Calculated properties

Formula & Space group & System & experiment & Theory & Remark & Result \\
\hline
cadmoselite (cadmium selenide) & - & -3% biaxial strain in the (0001) plane, other dimensions held & unstrained CdSe (P63mc): hole mass 0.6 m_e (density-of-states) & r²SCAN+rVV10 & - & harmonic average of the effective mass of holes over crystal directions 0.267 m₀ \\
rock-salt CdTe & Fm-3m & - & CdTe (F-43m): volume 34.01 Å³/atom (diffraction) & MACE-MPA-0 (machine-learned potential) & - & cell volume per atom 29.0 Å³ per atom \\
wurtzite boron phosphide & P63mc, #186 & - & - & TPSS & doubtful: it includes the strain energy of another functional's geometry & ΔE relative to the ZB phase 10.55 meV/atom \\
alpha-germanium monotelluride & - & -1.6% biaxial strain in the (0001) plane & - & SCAN & doubtful: the gap is so narrow that the bands may be inverted & CBM effective mass 0.07 m₀ \\